{"compound": "MnVN₂(112̄0)", "space_group": "R3̄m", "system": "5.8 Å thick film", "method": "DFT (PBE)", "work function φ [eV]": 4.3}
{"compound": "In₂Ga₂Se₃Te", "space_group": "P3m1", "system": "substitutional sulfur impurity at the selenium site (site 1 of 3), site fraction 1/12", "method": "HSE06@PBE", "calculated largest energy gap near the Fermi level [eV]": 0.788, "calculated HOMO-LUMO gap [eV]": 0.788}
{"compound": "FeCoB(110)", "space_group": "Fmmm", "system": "7.1 Å thick film", "method": "DFT-LDA", "magnetic moment per atom [μ_B/atom]": 1.0}
{"compound": "W₂Mo₂SeTe₇", "space_group": "Pm", "method": "r²SCAN+rVV10", "near-Fermi-level density of states (DOS, window half-width ≈ 0.4 eV) [states/eV per atom]": 0.248}
{"compound": "NbReSi", "space_group": "P31m", "system": "substitutional germanium impurity at the silicon site (6-fold site), site fraction 1/9", "method": "DFT (PBE)", "near-Fermi-level density of states (DOS, window half-width ≈ 0.4 eV) [states/eV per atom]": 0.510}
{"compound": "Li4NH", "space_group": "I41/a", "method": "PBE0@PBE", "calculated smallest direct gap [eV]": 4.135}
{"compound": "Ni₂AuSn", "system": "(110)-oriented slab, thickness of about 9 Å, with substitution of the outermost Sn by Si", "method": "DFT (PBEsol)", "calculated VBM–CBM gap [eV]": 0.0}
{"compound": "SrCl2", "space_group": "Pnnm", "system": "(100) surface, 16.5 Å film", "method": "DFT (PBEsol)", "γ_surf [J/m^2]": 0.3}
{"compound": "hexagonal antiperovskite Ba₃NSb", "method": "r2SCAN meta-GGA", "atomic volume [Å³/atom]": 33}
{"compound": "Cd3GeS4", "space_group": "R3m", "method": "rSCAN", "remark": "doubtful", "near-Fermi-level density of states (DOS, window half-width ≈ 0.4 eV) [states/eV per atom]": 0.066}
{"compound": "ordered Ga₀.₂In₀.₈Sb", "space_group": "Imm2", "method": "r2SCAN meta-GGA", "atomic volume [Å³/atom]": 34}
{"compound": "ordered Sn₀.₅Ge₀.₅Te(010)", "space_group": "Cm", "system": "8.6 Å thick film", "method": "HSE06@PBE", "calculated smallest direct gap [eV]": 0.958}
{"compound": "MnBiSbTe₄", "space_group": "R3m", "system": "free-standing 2D crystal, 1L nanosheet", "method": "DFT-LDA", "remark": "doubtful", "ionization potential [eV]": 4.7}
{"compound": "CdZn₅S₃Se₃", "space_group": "Cm", "method": "PBE+D3", "remark": "doubtful: it includes the strain energy of another functional's geometry", "formation energy from the elements [eV atom⁻¹]": -0.7}
{"compound": "KLaC₂O₆", "space_group": "Pmn2₁", "method": "SevenNet-0 (machine-learned potential)", "formation energy from the elements [eV atom⁻¹]": -2.2}
{"compound": "TiO2-II", "space_group": "Pbcn", "method": "r2SCAN meta-GGA", "calculated VBM–CBM gap [eV]": 3.0, "lab value": "TiO2 (Pbcn): band gap 3.18 eV (powder, nanostructure, valence-loss EELS and UV-VIS diffuse reflectance)"}
{"compound": "LiCaCu₄", "space_group": "Cmmm", "system": "substitutional zirconium impurity at the calcium site, doped with 16.7% Zr, biaxially strained by +0.5% in the (100) plane ({11-20} in parent hexagonal indices)", "method": "DFT (PBE)", "lattice constant a [Å]": 4.986, "lattice constant b [Å]": 9.297, "c [Å]": 4.195, "avg. dopant–NN distance (18 neighbors) [Å]": 3.141, "atomic volume change ΔΩ/Ω0 [%]": -0.590}
{"compound": "L12 LaSn3", "space_group": "Pm-3m", "method": "DFT (PBEsol)", "lattice constant a [Å]": 4.737, "lab value": "a = 4.77 Å (L1_2)"}
{"compound": "TiSnS2Se2", "space_group": "P2/m", "system": "sheet, 1 layer", "method": "r²SCAN+rVV10", "calculated VBM–CBM gap [eV]": 0.0}
{"compound": "zinc-blende copper(I) bromide", "method": "DFT (PBEsol)", "atomic volume [Å³/atom]": 22, "lab value": "volume 23.03 Å³/atom (diffraction)"}
{"compound": "yttrium arsenide", "system": "(001)-oriented slab, thickness t ≈ 12 Å", "method": "HSE06 hybrid DFT", "calculated VBM–CBM gap [eV]": 0.0}
{"compound": "Ta4NbC5", "space_group": "C2/m", "system": "(100) surface, 18.3 Å film", "method": "vdW-DF-C09", "remark": "doubtful: it includes the strain energy of another functional's geometry", "γ_surf [J/m^2]": 4.0}
{"compound": "antiperovskite Sc₃AlN", "system": "neutral antisite aluminum on the nitrogen sublattice, cell size N_atoms = 40", "method": "DFT (PBEsol)", "mean outward NN displacement Δr around the defect [Å]": 0.177, "maximum change in position of a host atom [Å]": 0.177}
{"compound": "AuCd-type MoIr", "method": "DFT-LDA", "near-Fermi-level density of states (DOS, window half-width ≈ 0.2 eV) [states/eV per atom]": 0.692, "⟨vF⟩ [10⁵ m/s]": 5.374}
{"compound": "TiW₂(100)", "space_group": "Fmmm", "system": "4.7 Å thick film", "method": "DFT (PBEsol)", "average nearest-neighbor distance [Å]": 2.549, "vertical distance between the film's topmost and bottommost nuclei [Å]": 3.087, "minimum distance between any two atoms [Å]": 2.507}
{"compound": "Ge7Si3", "space_group": "Cm", "system": "Sb substituting for Ge (site 1 of 7), 1 in 21", "method": "DFT (PBEsol)", "ΔE_sub [eV]": 0.9}
{"compound": "MnSbSe₂I", "space_group": "C2/m", "system": "neutral antisite manganese on the antimony sublattice, cell size N_atoms = 30", "method": "r2SCAN meta-GGA", "mean outward NN displacement Δr around the defect [Å]": -0.085, "maximum change in position of a host atom [Å]": 0.222}
{"compound": "AlGaI₆O₁₈", "space_group": "P3", "method": "r2SCAN meta-GGA", "atomic volume [Å³/atom]": 14}
{"compound": "ordered Sn₀.₅Ge₀.₅Se", "space_group": "Pmc2₁", "system": "free-standing 2D crystal, 1L nanosheet", "method": "rev-vdW-DF2", "formation energy from the elements [eV atom⁻¹]": -0.2}
{"compound": "TiNbCu₂", "space_group": "P2/m", "method": "PET-OMat-S (machine-learned potential)", "atomic volume [Å³/atom]": 15}
{"compound": "HfZrH4", "space_group": "C2/m", "method": "WC", "near-Fermi-level density of states (DOS, window half-width ≈ 0.4 eV) [states/eV per atom]": 0.226}
{"compound": "rutile VO2", "space_group": "P42/mnm", "system": "(100) surface, 9.1 Å film", "method": "DFT-LDA", "average nearest-neighbor distance [Å]": 1.821, "vertical distance between the film's topmost and bottommost nuclei [Å]": 8.736, "minimum distance between any two atoms [Å]": 1.741}